How well do first-principles methods describe NdPt3 (Pm-3m)?

Volume: measured: 16.72 Å³/atom (diffraction) | calculated: PET-OMat-S (machine-learned potential) 18.48 Å³/atom; MACE-MPA-0 (machine-learned potential) 18.74 Å³/atom; PBEsol 17.28 Å³/atom; LDA 17.31 Å³/atom; r2SCAN 18.19 Å³/atom
Lattice constant a: measured: 4.059 Å (ordered Cu3Au type) | calculated: PBEsol 4.104 Å